DFT results

[r²SCAN] Ca3TeO6 [Ia-3, cubic] (remark: no self-trapped carrier was found): electron self-trapping energy = 0.00 eV, EST (electron localised on a metal or metalloid) = 0.00 eV
[r²SCAN+rVV10] Cs7SbTe2 [P2/m, monoclinic]: formation energy from the elements = -0.96 eV per atom
[r²SCAN] hexagonal NbSi2: volume = 14.6 Å^3/atom; vs observed: volume = 14.60 Å³/atom (diffraction)
[r²SCAN] Ir5FeLa4 [C2/m, monoclinic]: shear elastic modulus = 23 GPa, elastic modulus = 66 GPa